Computed values

Crystal, Symmetry, System, Functional, Remark, Result, experiment
C15 HfFe2, -, "Hf-site Zr, dopant: Zr, 25%", DFT-PBE, -, "lattice parameter a 6.989 Å; doped-site bond distance d_avg, averaged over the 16 nearest neighbours 2.935 Å; atomic volume change ΔΩ/Ω_0 0.458 %", -
ordered Cd0.25Zn0.75O, P3m1, "(11-20) facet, film 8.2 angstroms in thickness", HSEsol, -, calculated min. direct gap 2.406 eV, "Cd0.25Zn0.75O (alloy, P63mc): band gap 2.46 eV (film, near-band-edge luminescence)"
BaPd2P2, Fmmm, "Se substituting for P (4-fold site), 1 in 12", DFT-PBEsol, -, "lattice parameter a 6.188 Å; lattice parameter b 6.195 Å; c 19.84 Å; doped-site bond distance d_avg, averaged over the 4 nearest neighbours 2.543 Å; atomic volume change ΔΩ/Ω_0 0.894 %", -
ordered TiSi0.5Ge0.5, -, "(010)-oriented film, roughly 7 angstroms thick, using the ordered phase's crystallographic axes, outermost germanium atoms replaced by lead", DFT (LDA), -, vacuum work function 4.40 eV, -
IrRh2Al3, C2/m, -, DFT-PBEsol, doubtful, "near-Fermi-level density of states (DOS, window half-width ≈ 0.4 eV) 0.283 states/eV per atom", -
HfSSe, P3m1, "free-standing 2D crystal, 5-layer slab", PBE+D3(BJ), -, electron affinity (EA) 5.10 eV, -
BAl2As2Sb, Imm2, -, DFT-PBEsol, -, E_f -0.10 eV per atom, -
PtPdSe2S2, P-1, "Se-site Br (next to 2 Pt and 1 Se), dopant: Br, 25%", DFT (LDA), "doubtful: the moment doesn't fit the electron count, so bands are partly filled on this k-mesh", calculated energy gap between occupied and unoccupied states 0.000 eV, -